K4ZnAs2 (R-3m) by DFT (PBE) -> mean atomic volume 37 Å3/atom; vs observed: volume = 36.67 Å³/atom (293 K, diffraction)
AlB2-type TiB2 (P6/mmm) by DFT (PBEsol) -> mean atomic volume 8 Å3/atom; vs observed: volume = 8.59 Å³/atom (diffraction)
fluorite cadmium difluoride (Fm-3m), -0.8% biaxial strain in the (001) plane by DFT (PBEsol) -> mean atomic volume 13 Å3/atom; vs observed: unstrained CdF2 (Fm-3m): volume = 13.03 Å³/atom (diffraction)
wurtzite beryllium monoxide by DFT (PBEsol) -> mean atomic volume 7 Å3/atom; vs observed: volume = 6.90 Å³/atom (diffraction)
3C-SiC (F-43m), +1% biaxial strain in the (110) plane by SCAN -> mean atomic volume 10 Å3/atom; vs observed: unstrained SiC (F-43m): volume = 10.35 Å³/atom (diffraction)
rock-salt calcium monotelluride (Fm-3m) by DFT (PBEsol) -> mean atomic volume 31 Å3/atom; vs observed: volume = 31.93 Å³/atom (diffraction)
SiSn (P-6m2) by DFT-LDA -> mean atomic volume 26 Å3/atom
ZrPtGe (F-43m), -3% uniaxial strain along [110] by DFT (PBE) -> mean atomic volume 20 Å3/atom; vs observed: unstrained ZrPtGe (Pnma): volume = 16.91 Å³/atom (295 K, diffraction)
RuCuAl2 (P4/mmm) by PET-OMat-S (machine-learned potential) -> mean atomic volume 13 Å3/atom
LuNi2 Laves phase (Fd-3m) by PET-OMAD-S (machine-learned potential) -> mean atomic volume 14 Å3/atom; vs observed: volume = 14.81 Å³/atom (diffraction)
delafossite ScCuO2 (R-3m) by DFT (PBEsol) -> mean atomic volume 13 Å3/atom; vs observed: volume = 12.75 Å³/atom (diffraction)
zinc-blende ZnO, +1% biaxial strain in the (111) plane by Tersoff (force field) -> mean atomic volume 12 Å3/atom; vs observed: unstrained ZnO (P63mc): volume = 11.90 Å³/atom (298 K, diffraction)
RuAl2 (I4/mmm) by DFT (PBEsol) -> mean atomic volume 14 Å3/atom
ScAlN2 (P4/mmm), -1% uniaxial strain along [110] by DFT (PBE) -> mean atomic volume 10 Å3/atom
B2 CoAl (Pm-3m), -1% biaxial strain in the (001) plane by rVV10 -> mean atomic volume 12 Å3/atom
NiAs-type IrSn, +1.6% biaxial strain in the (0001) plane by DFT (PBEsol) -> mean atomic volume 20 Å3/atom; vs observed: unstrained IrSn (P63/mmc): volume = 19.05 Å³/atom (diffraction)
MgLi2 (Fd-3m) by DFT (PBEsol) -> mean atomic volume 20 Å3/atom
WSi3C4 (P3m1) by DFT (PBE) -> mean atomic volume 11 Å3/atom
K2MgC2O6 (R-3m) by MACE-MPA-0 (machine-learned potential) -> mean atomic volume 13 Å3/atom
geikielite (magnesium titanium trioxide), at 5 GPa by DFT (PBEsol) -> mean atomic volume 10 Å3/atom; vs observed: MgTiO3 (R-3) at ambient pressure: volume = 10.25 Å³/atom (diffraction)
zinc-blende gallium(III) antimonide (F-43m), -2.4% biaxial strain in the (001) plane by DFT (PBEsol) -> mean atomic volume 28 Å3/atom
calcium dicarbide-I by MACE-MPA-0 (machine-learned potential) -> mean atomic volume 16 Å3/atom; vs observed: CaC2 (P-1): volume = 16.32 Å³/atom (diffraction)
alpha-LiAlO2 (R-3m), at 4.5 GPa by rSCAN -> mean atomic volume 8 Å3/atom; vs observed: LiAlO2 (P41212) at ambient pressure: volume = 10.52 Å³/atom (diffraction)
L10 NiCu (P4/mmm) by EAM (force field) -> mean atomic volume 11 Å3/atom
LuBr2 (Fm-3m) by PET-OMat-S (machine-learned potential) -> mean atomic volume 28 Å3/atom
CsCl-type MgAg by DFT (PBEsol) -> mean atomic volume 18 Å3/atom; vs observed: volume = 17.64 Å³/atom (diffraction)
galena (lead monosulfide) (Fm-3m), +3% biaxial strain in the (001) plane by DFT (PBE) -> mean atomic volume 28 Å3/atom; vs observed: unstrained PbS (Fm-3m): volume = 26.15 Å³/atom (diffraction)
calcium difluoride (CaF2) (Fm-3m), at 20 GPa by RPBE -> mean atomic volume 12 Å3/atom; vs observed: CaF2 (Fm-3m) at ambient pressure: volume = 13.59 Å³/atom (298 K, diffraction)
zinc-blende GaP (F-43m), at 2 GPa by PET-OMat-S (machine-learned potential) -> mean atomic volume 20 Å3/atom; vs observed: GaP (F-43m) at ambient pressure: volume = 20.24 Å³/atom (diffraction)
niobium diarsenide (NbAs2) (C2/m) by rev-vdW-DF2 -> mean atomic volume 18 Å3/atom; vs observed: volume = 18.01 Å³/atom (295 K, diffraction)
AlMo (Cmmm) by DFT (PBE) -> mean atomic volume 15 Å3/atom
KNa3I4 (Pm-3m) by PET-OMAD-S (machine-learned potential) -> mean atomic volume 36 Å3/atom